{"compound": "Zr3SeS", "space_group": "Cmcm, no. 63", "method": "PET-MAD-S 1.6 (machine-learned potential)", "bulk modulus [GPa]": 76}
{"compound": "Co2PtNi4", "space_group": "Imm2, no. 44", "method": "r²SCAN", "bulk modulus [GPa]": 220}
{"compound": "Mg2Pt6B", "space_group": "Fm-3m", "method": "PET-OMat-S (machine-learned potential)", "bulk modulus [GPa]": 182}
{"compound": "HfPd2Cu", "space_group": "Pmmn, no. 59", "method": "GGA-PBEsol", "bulk modulus [GPa]": 185}
{"compound": "Sc2Ti2Sn2O", "space_group": "I4/mmm, no. 139", "method": "MACE-MPA-0 (machine-learned potential)", "bulk modulus [GPa]": 94}
{"compound": "Pd4Cu3InSn", "space_group": "Cm, no. 8", "method": "r²SCAN", "bulk modulus [GPa]": 153}
{"compound": "TiV2Si6", "space_group": "C222, no. 21", "method": "SevenNet-l3i5 (machine-learned potential)", "bulk modulus [GPa]": 162}
{"compound": "Gd2S3-type Sc2O3", "method": "HSE", "bulk modulus [GPa]": 171, "measured": "Sc2O3 (Ia-3): bulk modulus = 189 GPa (powder, equation of state)"}
{"compound": "AlGa3Si2O10", "space_group": "Cm", "method": "GGA-PBEsol", "bulk modulus [GPa]": 215}
{"compound": "Cd2Zn2S3Se", "space_group": "Cm, no. 8", "method": "Stillinger-Weber (force field)", "bulk modulus [GPa]": 69}
{"compound": "ZrTi6Sb6", "space_group": "P6/mmm", "method": "PET-MAD-S 1.6 (machine-learned potential)", "bulk modulus [GPa]": 97}
{"compound": "Ti3Cu2O", "space_group": "P4_132, no. 213", "method": "PET-OMat-S (machine-learned potential)", "bulk modulus [GPa]": 158}
{"compound": "LiCaCoH6", "space_group": "F-43m, no. 216", "method": "MACE-MPA-0+D3(BJ) (machine-learned potential)", "bulk modulus [GPa]": 53}
{"compound": "FePd3Cu", "space_group": "Cmcm", "method": "GGA-PBEsol", "bulk modulus [GPa]": 194}
{"compound": "ZrNbSb", "space_group": "Pnma, no. 62", "method": "GGA-PBEsol", "bulk modulus [GPa]": 147}
{"compound": "Hf6MnZn5", "space_group": "Immm, no. 71", "method": "SevenNet-l3i5 (machine-learned potential)", "bulk modulus [GPa]": 121}
{"compound": "W8Ru", "space_group": "I4/mmm, no. 139", "method": "PET-MAD-S 1.6 (machine-learned potential)", "bulk modulus [GPa]": 248}
{"compound": "As", "space_group": "P2_1/c, no. 14", "method": "rVV10", "bulk modulus [GPa]": 31, "measured": "As (R-3m): bulk modulus = 63.1 GPa (298 K)"}
{"compound": "Ru4GeSi3", "space_group": "P4/mmm, no. 123", "method": "GGA-PBEsol", "bulk modulus [GPa]": 264}
{"compound": "Hf4SbAs2P", "space_group": "P-6m2, no. 187", "method": "MACE-MPA-0 (machine-learned potential)", "bulk modulus [GPa]": 122}
{"compound": "Mn2GaGe", "space_group": "I4mm, no. 107", "method": "MACE-MPA-0 (machine-learned potential)", "bulk modulus [GPa]": 105}
{"compound": "Mn3CoFe6Ni6", "space_group": "I4mm, no. 107", "method": "MEAM (force field)", "bulk modulus [GPa]": 174}
{"compound": "Fe4P2O11", "space_group": "P-1", "method": "SevenNet-l3i5 (machine-learned potential)", "remark": "not the ground state", "bulk modulus [GPa]": 118}
{"compound": "MoRuGe2", "space_group": "P2_1, no. 4", "method": "PET-OMAD-S (machine-learned potential)", "bulk modulus [GPa]": 190}